Calculated properties

Task: estimate the r²SCAN, from the optical spectrum result for LiZrSe<sub>2</sub> (space group I4<sub>1</sub>/amd).
Answer: plasma frequency of the Drude term 3.80 eV

Task: estimate the r²SCAN+rVV10 result for the (230) ZnIn<sub>2</sub>HfN<sub>4</sub> surface (space group Pmn2<sub>1</sub>).
Answer: surface formation energy 1.67 J m⁻²

Q: What does r²SCAN give for Zr<sub>4</sub>Mo<sub>3</sub>Tc<sub>5</sub> (space group P-6m2) (spin-orbit: if heavy)?
A: The r2SCAN square-wire resistivity ρ (w = 8 nm, T = 300 K, any SOC correction included) is 211.3 μΩ cm.

Q: What does HSE06 give for BaLaSbTe (space group R3m)?
A: The calculated lowest direct bandgap is 1.32 eV, the calculated density is 5.57 g/cc and the energy relative to competing phases is 84 meV/atom.

Task: estimate the r²SCAN result for Ti<sub>4</sub>V<sub>4</sub>Fe<sub>14</sub>NiBeSi<sub>8</sub> (space group F-43m).
Answer: calculated band-gap energy 0.00 eV

Q: What does HSE06 give for calcium-ferrite-type CaGa<sub>2</sub>O<sub>4</sub> (space group Pnma) (carriers: electrons)?
A: The smallest HSE06-calculated vertical energy difference between the electron band and the next band near the CB edge is 1.36 eV and the minimum vertical separation between the two lowest conduction bands near the CBM (HSE06, up to 5 eV) is 1.36 eV.

Task: estimate the a photodiode's simulation (drift-diffusion, with HSE06's gap and AMSET on r²SCAN's bands) result for PbSn<sub>5</sub>O<sub>12</sub> (space group Cmmm) (wavelength: 380, thickness: 2000, diameter: 50, bias: 3, gap: HSE06, bands: semilocal).
Answer: photodetector bandwidth 9.86 GHz, QE at 380 nm 100 %, η × f<sub>3dB</sub> 9.85 GHz and J<sub>sat</sub> 675.0 A/cm²

Task: estimate the r²SCAN+rVV10 result for the (100) Hg<sub>4</sub>Sn<sub>23</sub> surface (space group I-43m).
Answer: work function 4.48 eV

Q: What does G₀W₀@r²SCAN give for LiAg<sub>2</sub>Sb (space group I4/mmm)?
A: The G0W0 electron lifetime at 2 eV is 9.4 fs, the electron IMFP at 2 eV (G0W0) is 9.7 nm, the electron IMFP at 5 eV (G0W0) is 2.7 nm, the hot-hole lifetime at 2 eV (G0W0) is 10.5 fs and the hot-hole inelastic mean free path λ<sub>h</sub> at 2 eV from one-shot GW is 9.5 nm.

Task: estimate the r²SCAN+rVV10 result for (ClF<sub>2</sub>)(PF<sub>6</sub>) (space group P-1).
Answer: calculated band-gap energy 3.81 eV

Task: estimate the r²SCAN with the coupling to phonons result for MoTc<sub>4</sub>Si<sub>3</sub> (space group I4/mcm) (spin-orbit: if heavy).
Answer: Sommerfeld constant from r2SCAN with any spin-orbit coupling correction included 38.03 mJ/(mol K²)

Task: estimate the HSE06 result for In<sub>5</sub>Sn<sub>24</sub>Sb<sub>5</sub> (space group F-43m).
Answer: calculated band-gap energy 0.43 eV

Task: estimate the HSE06 result for K<sub>6</sub>NaCaSc(CN<sub>2</sub>)<sub>6</sub> (space group R3m).
Answer: calculated band-gap energy 4.69 eV

Task: estimate the r²SCAN result for Rb<sub>2</sub>K<sub>4</sub>O (space group P2<sub>1</sub>/m).
Answer: total magnetic moment per atom 0.00 Bohr magnetons per atom

Task: estimate the HSE06 result for AgPa<sub>3</sub>N<sub>4</sub>S<sub>2</sub> (space group I-4m2).
Answer: calculated band-gap energy 1.84 eV

Task: estimate the r²SCAN result for the (01-12) HfTi<sub>2</sub>C<sub>3</sub> surface (space group P-3m1).
Answer: work function 4.41 eV

Q: What does Boltzmann equation in r²SCAN give for rutile GeO2 (space group P42/mnm) (temperature: 300)?
A: The Tr(κ<sub>L</sub>)/3 (r2SCAN, T = 300 K) is 46.7 W/m·K, the lowest directional κ<sub>L</sub> at 300 K (r2SCAN, phonon BTE) is 39.01 W/m·K, the κ<sub>L</sub> anisotropy (max/min) at 300 K from the r²SCAN phonon BTE is 1.60, the mean ratio of phonon line width to phonon frequency at 300 K (DFT-BTE, r2SCAN) is 0.86 % and the coherence fraction κ<sub>C</sub>/(κ<sub>P</sub> + κ<sub>C</sub>) at 300 K from r2SCAN BTE calculations is 0.56 %.
In experiments on GeO2 (P42/mnm), the thermal conductivity is 52.9 W/(m K) (film, 1100 nm, along c, 300 K, time-domain thermoreflectance).

Q: What does GGA-PBEsol give for Ra<sub>3</sub>ThHg<sub>4</sub> (space group P4/mmm)?
A: The calculated density is 10.56 g/cc and the DOS(E<sub>F</sub>) is 0.63 per eV per atom.

Task: estimate the r²SCAN+U result for Rh<sub>3</sub>VO<sub>6</sub> (space group R3) (temperature: 300) (remark: without scattering by spins).
Answer: lattice thermal conductivity along the most conductive direction at 300 K (BTE, r2SCAN+U) 37.89 W/m·K, r2SCAN+U BTE mean phonon thermal conductivity at 300 K neglecting phonon-isotope scattering 37.05 W/m·K, κ<sub>L</sub> along a at 300 K (BTE, r2SCAN+U) 36.61 W/m·K, κ<sub>lat</sub>,b (300 K, BTE, r²SCAN+U) 36.61 W/m·K and lattice thermal conductivity along the c axis at 300 K (BTE, r2SCAN+U) 37.89 W/m·K

Task: estimate the G0W0 with spin-orbit coupling result for Na<sub>2</sub>BiSbSe<sub>4</sub> (space group Cm).
Answer: calculated band-gap energy 1.12 eV

Task: estimate the r²SCAN result for Y<sub>3</sub>Si<sub>6</sub>N<sub>11</sub> (space group P4bm).
Answer: volume 11.9 Å³ per atom

Task: estimate the r²SCAN result for CdI2-type ZrTe<sub>2</sub>.
Answer: volume 32.5 Å³ per atom

Q: What does r²SCAN+rVV10 give for HfSnGeS<sub>4</sub> (space group Pnma)?
A: The modulus of rigidity is 25 GPa and the tensile modulus is 61 GPa.

Q: What does r²SCAN give for RaTe (space group Fm-3m) (temperature: 300)?
A: The κ<sub>ph</sub> ∥ c (300 K, BTE, r2SCAN) is 5.09 W/m·K.